Simulation summary

## stillwellite-type LaSiBO$_{5}$ (space group P3$_{1}$21)
DFT (r2SCAN) results
remark: has imaginary modes; without LO-TO splitting
highest optical phonon frequency at Γ: 1131 cm^-1

## La$_{2}$O$_{2}$(O$_{2}$) (space group Immm)
DFT (r2SCAN) results
remark: without LO-TO splitting
highest optical phonon frequency at Γ: 868 cm^-1

## Ta$_{2}$O$_{3}$(SeO$_{4}$)$_{2}$ (space group R$\bar{3}$m)
r2SCAN+rVV10 results
remark: has imaginary modes; without LO-TO splitting
highest optical phonon frequency at Γ: 1084 cm^-1

## DyAsO4 (space group I41/amd)
DFT (r2SCAN) results
remark: without LO-TO splitting
highest optical phonon frequency at Γ: 890 cm^-1
measured: highest zone-centre phonon 893 cm⁻¹ (polarised Raman)

## BaCaCuO3 (space group C2/m)
DFT (r2SCAN) results
remark: without LO-TO splitting
highest optical phonon frequency at Γ: 531 cm^-1

## BaAgInTe$_{3}$ (space group P2$_{1}$/m)
r2SCAN+rVV10 results
remark: without LO-TO splitting
highest optical phonon frequency at Γ: 180 cm^-1

## Gd$_{3}$BiO$_{7}$ (space group Cmcm)
DFT (r2SCAN) results
remark: without LO-TO splitting
highest optical phonon frequency at Γ: 696 cm^-1

## KErS2 (space group R-3m)
r2SCAN+rVV10 results
remark: without LO-TO splitting
highest optical phonon frequency at Γ: 285 cm^-1

## La$_{4}$AgO$_{7}$ (space group C2/m)
DFT (r2SCAN) results
remark: has imaginary modes; without LO-TO splitting
highest optical phonon frequency at Γ: 601 cm^-1

## Rb3Ti2Cl9 (space group Cmc21)
r2SCAN+U+rVV10 results
remark: has imaginary modes; without LO-TO splitting
highest optical phonon frequency at Γ: 381 cm^-1

## Mg$_{2}$FeTeO$_{6}$ (space group P1)
r2SCAN+U results
remark: without LO-TO splitting
highest optical phonon frequency at Γ: 691 cm^-1

## Fe(C3H6O)2(SCN)2 (space group P-1)
r2SCAN+rVV10 results
remark: without LO-TO splitting
highest optical phonon frequency at Γ: 3174 cm^-1